DFT results

Within TM, Sn₅S₆Te₄ (space group P3m1) (+0.8% biaxial strain in the (0001) plane) is found to have a calculated band-gap energy of 0.00 eV.

Within r2SCAN+D4, Bi₂Sb₄SeTe₈ (space group P3m1) (+6.75% shear strain between [1-100] and [11-20]) is found to have a calculated band-gap energy of 0.16 eV.

GaSe₂ (space group P1) (+2.4% uniaxial strain along [100], other dimensions held) was studied in M08-HX, where its calculated band-gap energy equals 3.98 eV.

CuAuAl₂Te₄ (space group I4̄) (at 2 GPa) was studied in evGW0@r2SCAN, where its calculated band-gap energy equals 1.94 eV.

KRbCd₂Ir₂Cl₁₂ (space group C2) (+1% uniaxial strain along [100]) was studied in r2SCANh, where its calculated band-gap energy equals 3.46 eV.

Within HISS, MnFe2Cd (space group P4/mmm) is found to have a calculated band-gap energy of 0.00 eV.

Lu6TaO12 (space group R-3) (on the lattice of Sc6TaO12) was studied in DFT-PBEsol, where its calculated band-gap energy equals 0.00 eV.

NiSnN₂ (space group I4̄2d) was studied in DFT-PBEsol, where its calculated band-gap energy equals 0.00 eV.

Within DFT (r2SCAN), Ca₂N₂S (space group C2/c) (at 4 GPa) is found to have a calculated band-gap energy of 0.00 eV.

Within AM05, Y₆FeBi₂ (space group P6̄2m) is found to have a calculated band-gap energy of 0.00 eV.

Measurements on unstrained Ta2O5 (phase not stated) find a band gap of 4.2 eV (300 K). Within EV93, Ta₂O₅ (space group Pmmn) (-1% uniaxial strain along [100]) is found to have a calculated band-gap energy of 2.53 eV.

Mn₅SeTe₄ (space group I4̄m2) (spins alternating (100) planes) was studied in hybrid DFT (HSE06), where its calculated band-gap energy equals 2.66 eV.

NaLi₃O₄ (space group P1) (Cm order) was studied in hybrid DFT (HSE06) (remark: doubtful: the cells may differ in a second way, such as a distortion that only some of them made, so their differences needn't come from the stated change), where its calculated band-gap energy equals 4.24 eV.

Within BEEF-vdW, Zr2TaC2 (space group C2/c) is found to have a calculated band-gap energy of 0.00 eV.

Experiment gives unstrained Cu2ZnSiTe4 (stannite, I-42m) a band gap of 1.47 eV (300 K, direct). stannite Cu₂ZnSiTe₄ (-3% biaxial strain in the (110) plane) was studied in GW (G0W0@r2SCAN), where its calculated band-gap energy equals 0.58 eV.

HgMg₂ZnTe₄ (space group Pmm2) was studied in AM05, where its calculated band-gap energy equals 0.99 eV.

Within HSE06+D3(BJ), HfZrSe₂Te₂ (space group P3̄m1) is found to have a calculated band-gap energy of 0.00 eV.

Within DFT-PBEsol, ScTiTaO₆ (space group P3̄1c) is found to have a calculated band-gap energy of 2.94 eV.

Zr₂SnSe₆ (space group P3̄1m) was studied in optB88-vdW, where its calculated band-gap energy equals 0.00 eV.

Within hybrid DFT (HSE06), SnBi₄S₇ (space group Cm) (on the lattice of GeBi4S7) is found to have a calculated band-gap energy of 0.73 eV.

Within DFT (r2SCAN), Mg₅TaO₆ (space group C2/m) (remark: doubtful: a missing or small moment may come from starting with too little spin, or none) is found to have a calculated band-gap energy of 0.00 eV.

As measured, unstrained Ni3In (P63/mmc) has a band gap of 0 eV (a metal, no gap). Within HSEsol, Ni3In (space group P63/mmc) (-2.4% uniaxial strain along [0001], other dimensions held) is found to have a calculated band-gap energy of 0.00 eV.

Within rMS-RPBEl, Pb₄Te₃Se (space group Pm3̄m) is found to have a calculated band-gap energy of 0.19 eV.

Within PBEsol+U, Sc6MgZnO2 (space group Fm-3m) (+1.6% biaxial strain in the (110) plane) is found to have a calculated band-gap energy of 0.00 eV.

WFeCo₆ (space group I4/mmm) (on the lattice of WFeIr6) was studied in PBEsol+DMFT, where its calculated band-gap energy equals 0.00 eV.

Within DFT (r2SCAN), CeIr₃B (space group Pm3̄m) (-2.4% biaxial strain in the (001) plane, other dimensions held) is found to have a calculated band-gap energy of 0.00 eV.

Within DFT (r2SCAN), C7H11NO5 (space group P-1) (+2% uniaxial strain along [010], other dimensions held) is found to have a calculated band-gap energy of 2.99 eV.

BeZn₆S₇ (space group R3m) was studied in hybrid DFT (HSE06), where its calculated band-gap energy equals 3.61 eV.

Within rSCAN, Sc₂S₂Te (space group Immm) is found to have a calculated band-gap energy of 1.11 eV.

Mg₃PbH₂ (space group Cmcm) was studied in DFT-PBEsol, where its calculated band-gap energy equals 0.00 eV.

Zn2GeTe4 (space group I-42m) was studied in DFT (r2SCAN), where its calculated band-gap energy equals 0.80 eV.

CsHBr₂ (space group I4/mcm) (+2.25% shear strain between [110] and [001]) was studied in rSCAN, where its calculated band-gap energy equals 5.01 eV.